DFT results

When BeCO3 (Ama2) is calculated with hybrid DFT (HSE06), the calculated Eg^dir is 8.00 eV.

We ran hybrid DFT (HSE06) on BaCu₂O₂ (I4₁/amd) and found that its calculated Eg^dir is 2.60 eV, its crystal density is 5.92 g/cm³ and its formation energy with respect to competing phases is -51 meV per atom.

We ran hybrid DFT (HSE06) on FeAs₄ (C2/m) and found that its calculated Eg^dir is 0.84 eV.

When AgBiPo₂ (Pnma) is calculated with hybrid DFT (HSE06), the calculated Eg^dir is 0.43 eV.

We ran hybrid DFT (HSE06) on Cs₃KFeSe₃ (P31c) and found that its calculated Eg^dir is 3.01 eV.

We ran hybrid DFT (HSE06) on Na₂CeCl₆ (R3̄) and found that its calculated Eg^dir is 3.30 eV.

We ran r²SCAN+U on VOF (P4₁2₁2) and found that its calculated Eg^dir is 1.19 eV.

We ran hybrid DFT (HSE06) on Mg₃I₂Cl₄ (C2/m) and found that its calculated Eg^dir is 5.62 eV.

When K₂Li₄S₃ (I4/mmm) is calculated with DFT (r2SCAN), the calculated Eg^dir is 3.98 eV.

When Li₂SiN₂ (I4̄2d) is calculated with hybrid DFT (HSE06), the calculated Eg^dir is 6.01 eV.

We ran hybrid DFT (HSE06) on Li₂CaGe (P6₃mc) and found that its calculated Eg^dir is 1.21 eV, its crystal density is 2.48 g/cm³ and its formation energy with respect to competing phases is 17 meV per atom.

When CaSnS₂ (P4/nmm) is calculated with hybrid DFT (HSE06), the calculated Eg^dir is 0.78 eV.

As measured, HfO2 (phase not stated) has a smallest direct gap of 5.9 eV. When cotunnite HfO₂ (Pnma) is calculated with hybrid DFT (HSE06), the calculated Eg^dir is 4.98 eV.

When MgSnF4 (C2) is calculated with r²SCAN+rVV10, the calculated Eg^dir is 3.84 eV.

Measurements on Mg0.5Zn0.5O (alloy, P63mc) find a band gap of 4.5 eV (film). When ordered Mg₀.₅Zn₀.₅O (I4₁/amd) is calculated with hybrid DFT (HSE06), the calculated Eg^dir is 4.89 eV.

We ran hybrid DFT (HSE06) on Ca₂P₂Se₆ (R3̄) and found that its calculated Eg^dir is 3.27 eV.

We ran HSEsol on RbAuI₃ (I4/mmm) and found that its calculated Eg^dir is 0.99 eV, its crystal density is 5.52 g/cm³ and its formation energy with respect to competing phases is 13 meV per atom.

We ran r²SCAN+U on NiMn₂MoO₆ (R3) and found that its calculated Eg^dir is 0.96 eV.

Measurements on LiBO2 (P21/c) find an optical gap of 7.56 eV (vacuum-UV transmission cutoff). We ran r²SCAN+rVV10 on monoclinic LiBO₂ (no spin) and found that its calculated Eg^dir is 6.20 eV.

We ran hybrid DFT (HSE06) on WOCl₃ (Immm) and found that its calculated Eg^dir is 1.16 eV.

When CaMgSi (Pnma) is measured, the band gap is 0.26 eV (photoemission). We ran hybrid DFT (HSE06) on CaMgSi (Pnma) and found that its calculated Eg^dir is 0.33 eV.

We ran DFT (PBE) on LaBi2O4I (P4/mmm) and found that its calculated Eg^dir is 1.58 eV.

We ran DFT (PBE) on RbBiO₃ (R3̄) and found that its calculated Eg^dir is 1.33 eV.

In the lab, MnGa2S4 (I-4) shows a band gap of 3.75 eV (single crystal, along c, spectroscopic ellipsometry). We ran DFT (r2SCAN) on MnGa₂S₄ (Pna2₁) and found that its calculated Eg^dir is 2.36 eV.